Calculated properties

When a neutral Au-on-Pd antisite in Ca2Pd3Au in R-3m (24-atom cell) is calculated with DFT (PBEsol), the N(E) within ~0.4 eV of E<sub>F</sub> is 0.432 states/eV per atom.

We ran SevenNet-0 (machine-learned potential) on a substitutional arsenic impurity at the selenium site (As<sub>Se</sub>) (next to 2 Cd and 2 Zn) in ZnCd<sub>2</sub>Se<sub>3</sub> in Imm2 (sublattice concentration 1/15) and found that its substitutional energy is 1.32 eV.

We ran DFT-LDA on Nb<sub>2</sub>BaO<sub>6</sub> in C2/m and found that its theoretical smallest valence-to-conduction band gap at the same k-point is 3.555 eV. When Nb2BaO6 (C2221) is measured, the band gap is 3.77 eV (powder, diffuse reflectance).

We ran r²SCAN+SOC on the (110) surface of MoIr3Al2 in P4/mmm (10.2 Å film) and found that its workfunction is 4.87 eV.

When the neutral lithium interstitial (Li<sub>i</sub>) in CuBaO<sub>6</sub>I in P312 (calculated in a cell of 54 atoms) is calculated with r2SCAN meta-GGA, the total magnetization of the cell is 11 μ_B and the max. atomic spin moment m<sub>s</sub> is 0.994 μ_B.

When Te substituting for Mg (site 2 of 3) in wadsleyite (Mg2SiO4) in Imma (1 in 16) is calculated with DFT (PBEsol) (remark: doubtful), the theoretical max. energy gap near E<sub>F</sub> is 2.051 eV. Experimentally, undoped Mg2SiO4 (forsterite, Pnma) has a band gap of 8.7 eV (300 K, normal-incidence specular reflectance).

When a (010) slab of Cu<sub>4</sub>Pt<sub>2</sub>Co in Immm (7.2 Å thick) is calculated with DFT (PBEsol), the N(E) within ~0.2 eV of E<sub>F</sub> is 0.893 states/eV per atom, the spin polarization near E<sub>F</sub> is -57.09 % and the max. atomic spin moment m<sub>s</sub> is 1.966 μ_B.

We ran DFT (PBEsol) on SrRh2Sn2 in I4/mmm and found that its enthalpy of formation is -0.62 eV per atom.